Computed values

Q: What does r2SCAN give for Na2 P1 S2 Se1 in C2/m, no. 12?
A: The nearest neighbours (P–S) is 2.03 Å, the nearest neighbours (P–Se) is 2.19 Å and the nearest neighbours (Na–S) is 2.84 Å.

Task: estimate the r2SCAN result for Fe1 Nb6 V1 in I4/mmm, no. 139.
Answer: mean Bader basin volume (Nb) 17.3 Å³, mean Bader basin volume (V) 13.3 Å³ and mean Bader basin volume (Fe) 16.1 Å³

Q: What does r2SCAN give for CuGe2P3 in Cc?
A: The bulk modulus is 90 GPa.
Measurements on CuGe2P3 (alloy, F-43m) find a bulk modulus of 86.7 GPa.

Task: estimate the r2SCAN result for ZnInAlS4 in I-4.
Answer: energy above hull 3 meV/atom, cohesive energy 3.77 eV/atom and density 3.50 g/cm³

Q: What does GW (G0W0 from r2SCAN) give for Ag2 Si1 Te4 Zn1 in I-4, no. 82?
A: The theoretical band gap is 1.68 eV.

Task: estimate the r2SCAN result for Ba6 Ca1 Sr8 in R-3, no. 148.
Answer: mean Bader charge (Ba) 0.33 e, mean Bader charge (Sr) -0.09 e and mean Bader charge (Ca) -1.27 e

Task: estimate the r2SCAN result for Ge1 Pt2 Si1 Y1 in P4/nmm, no. 129.
Answer: volume 17.8 Å³ per atom

Q: What does r2SCAN give for K1 O3 Rb1 Zr1 in C2/c, no. 15?
A: The r2SCAN gap without the coupling is 4.07 eV.